Q: What does r2SCAN give for CdPbZr₆ in P4/mmm (superlattice with 1/1 periodicity)?
A: The volume is 22.7 Å³/atom.

Task: estimate the PET-OMat-S (machine-learned potential) result for TaIr₂ in Cmmm.
Answer: volume 15.5 Å³/atom

Task: estimate the PET-OMat-S (machine-learned potential) result for HfZr₂AlN in Cmcm.
Answer: volume 17.3 Å³/atom

Task: estimate the HSE06 result for Ca₂LaScCu₂Se₆ in Pm (superlattice with 1/1 periodicity).
Answer: volume 24.2 Å³/atom

Task: estimate the MACE-MPA-0+D3(BJ) (machine-learned potential) result for fergusonite LuNbO₄.
Answer: volume 11.9 Å³/atom

Q: What does PBEsol+D3(BJ) give for AlSb in P42/mnm?
A: The volume is 29.9 Å³/atom.
In experiments on AlSb (F-43m), the volume is 28.86 Å³/atom (diffraction).

Task: estimate the PET-OMat-S (machine-learned potential) result for AgAlSe₂ in Pmn2₁.
Answer: volume 25.7 Å³/atom
In experiments on AgAlSe2 (I-42d), the volume is 23.83 Å³/atom (diffraction).

Q: What does mBEEF give for Y2SiGe in Amm2 (1 + 1 superlattice)?
A: The volume is 22.1 Å³/atom.

Task: estimate the MACE-MPA-0 (machine-learned potential) result for NbRu₃ in P6₃/mmc.
Answer: volume 15.0 Å³/atom

Task: estimate the PET-OMat-S (machine-learned potential) result for Ti2Ni3CuGa2 in P3m1.
Answer: volume 13.6 Å³/atom

Q: What does PBEsol give for Ta₃Ti₃Ge₂ in R3̄ (superlattice with 2/2 periodicity)?
A: The volume is 16.1 Å³/atom.

Q: What does PET-OMat-S (machine-learned potential) give for TaWN in P4/nmm?
A: The volume is 12.7 Å³/atom.

Q: What does rev-vdW-DF2 give for Sn₄S₂Se₅Te in P3m1?
A: The volume is 26.1 Å³/atom.

Q: What does MACE-MPA-0 (machine-learned potential) give for LuNbCo4 in F-43m?
A: The volume is 13.8 Å³/atom.

Q: What does HSE06 give for Pb₄Cd₂Se₃S₃ in Pmmn (superlattice with 2/2 periodicity)?
A: The volume is 25.9 Å³/atom.

Q: What does r²SCAN+D3(BJ) give for HfTiCl₆ in P3̄1m?
A: The volume is 24.7 Å³/atom.